Simulation summary

YNbO4 (P21) was studied in MACE-MPA-0 (machine-learned potential), where its atomic volume equals 12.5 Å³/atom. In experiments on YNbO4 (C2/c), the volume is 12.22 Å³/atom (diffraction).
In6Ga2As7N (#6) was studied in PBEsol, where its atomic volume equals 24.9 Å³/atom.
Within PBE, Al (Fm-3m) is found to have an atomic volume of 16.4 Å³/atom. As measured, Al (Fm-3m) has a volume of 16.60 Å³/atom (diffraction).
Sn2SiGe3 (Cm) was studied in PBE+D3(BJ), where its atomic volume equals 26.4 Å³/atom.
Within LDA, 3R-MoS2 (R3m) is found to have an atomic volume of 16.9 Å³/atom. In the lab, it shows a volume of 17.61 Å³/atom (diffraction).
Ta3Nb4VC6N2 (#8) was studied in PBEsol, where its atomic volume equals 10.9 Å³/atom.
Si was studied in PBE, where its atomic volume equals 20.4 Å³/atom. In the lab, it shows a volume of 20.02 Å³/atom (300 K, diffraction).
Rh2CoNiTi4 (#123) was studied in PET-OMat-S (machine-learned potential), where its atomic volume equals 14.3 Å³/atom.
Sc8Cu3AgAl4 (#221) was studied in SevenNet-l3i5 (machine-learned potential), where its atomic volume equals 19.1 Å³/atom.
MgHgS2 (R3m) was studied in PBEsol, where its atomic volume equals 23.9 Å³/atom.
Within PBE+D3(BJ), Janus SnSSe (P3m1) is found to have an atomic volume of 24.1 Å³/atom.
SnGeSi2O8 (#44) was studied in r2SCAN, where its atomic volume equals 9.3 Å³/atom.